According to PW91, monoclinic Li2AuAl3O6 [C2/m, No. 12] has an atomic volume of 10.6 Å³ per atom.

At the DFT (PBE) level, orthorhombic Pt2CoGe2 [Amm2, No. 38] (at a pressure of 2.5 GPa) shows an atomic volume of 15.1 Å³ per atom.

At the PET-OMat-S (machine-learned potential) level, cristobalite-type aluminium phosphate [I-4, No. 82] shows an atomic volume of 16.1 Å³ per atom. In the lab, AlPO4 (P3121) shows a volume of 12.89 Å³/atom (diffraction).

According to SevenNet-0+D3(BJ) (machine-learned potential), orthorhombic HfZrSi2O8 [C222, No. 21] has an atomic volume of 11.6 Å³ per atom.

At the RPBE level, cubic tantalum metal [Im-3m, No. 229] (+1.5% (001) biaxial strain) shows an atomic volume of 18.8 Å³ per atom. Measurements on unstrained Ta (Im-3m) find a volume of 18.06 Å³/atom (diffraction).

According to GFN1-xTB (tight binding), hexagonal close-packed ruthenium metal has an atomic volume of 14.1 Å³ per atom. In the lab, Ru (P63/mmc) shows a volume of 13.57 Å³/atom (diffraction).

According to DFT (PBE), monoclinic In8P6AsSb [Cm, No. 8] has an atomic volume of 28.0 Å³ per atom.

According to PET-OMat-S (machine-learned potential), tetragonal Sr2HfRuO6 [P4/mmm, No. 123] (at a pressure of 2 GPa) has an atomic volume of 13.2 Å³ per atom.

According to MACE-MPA-0 (machine-learned potential), rhombohedral NaKTaNbO6 [R3, No. 146] has an atomic volume of 14.7 Å³ per atom.

At the Tersoff (force field) level, orthorhombic SiGe [I212121, No. 24] shows an atomic volume of 21.3 Å³ per atom.

At the DFT (PBE) level, PdNi3Si2 [P-3m1] shows an atomic volume of 11.9 Å³ per atom.

According to DFT (PBE), L12 Ag3Au [Pm-3m] has an atomic volume of 17.7 Å³ per atom.